First-principles data

[GGA-PBEsol] InAlN2 (P3m1), +0.5% biaxial strain in the (0001) plane: theoretical smallest direct gap = 1.000 eV [measured: Al0.5In0.5N (alloy, wurtzite, P63mc): optical gap = 2.56 eV (film, sputtered on sapphire, degenerate n-type 10^20-10^21 cm-3, Burstein-Moss shifted)]
[GGA-PBEsol] cubic silver oxide (Pn-3m), +2.4% [001]/[110] shear strain (remark: doubtful: the gap is so narrow that the bands may be crossed or inverted): theoretical smallest direct gap = 0.026 eV [measured: unstrained Ag2O (Pn-3m): band gap = 1.2 eV]
[revPBE] Sc4GeO8 (C2/m): theoretical smallest direct gap = 3.512 eV
[GGA-PBEsol] Rb2PbO3 (Cmcm): theoretical smallest direct gap = 1.387 eV
[GGA-PBE] Mo4Se5Te3 (P3m1): theoretical smallest direct gap = 0.916 eV
[GFN1-xTB (tight binding)] 15R-silicon carbide, under uniaxial strain of -0.5% in the [0001] direction: theoretical smallest direct gap = 3.125 eV [measured: unstrained SiC (cubic, F-43m): smallest direct gap = 6.0 eV (300 K)]
[r2SCAN+D3(BJ)] cubic cesium lead bromide (Pm-3m): theoretical smallest direct gap = 1.896 eV
[r²SCAN] BaAgAs (P6_3/mmc): theoretical smallest direct gap = 0.326 eV
[r²SCAN] Sc5Ga2N7 (R-3m): theoretical smallest direct gap = 1.771 eV
[HSE06+D3(BJ)] WZ aluminum arsenide, in the unit cell of GaAs: theoretical smallest direct gap = 2.541 eV [measured: unstrained AlAs (phase not stated): smallest direct gap = 3.13 eV (4 K)]
[vdW-DF-C09] Sc3In2N5 (R-3m), uniaxial strain ∥ [0001]: +2%, transverse dimensions constant: theoretical smallest direct gap = 1.131 eV
[GGA-PBE] BP (boron phosphide) (F-43m), in the unit cell of BAs: theoretical smallest direct gap = 3.192 eV [measured: BP (F-43m): smallest direct gap = 4.25 eV (film, photo- and electroreflectance)]
[GW (G0W0 from PBEsol)] YScInN3 (P3m1): theoretical smallest direct gap = 2.905 eV
[GW (G0W0 from PBE)] GeSiC2 (P3m1), under biaxial strain of +3.6% in the (11-20) plane: theoretical smallest direct gap = 4.093 eV
[GGA-PBE] CsTlBrF2 (Imm2), uniaxial strain ∥ [001]: +2%, transverse dimensions constant: theoretical smallest direct gap = 2.456 eV
[TPSS] Ag5PS4Cl2 (Amm2): theoretical smallest direct gap = 1.832 eV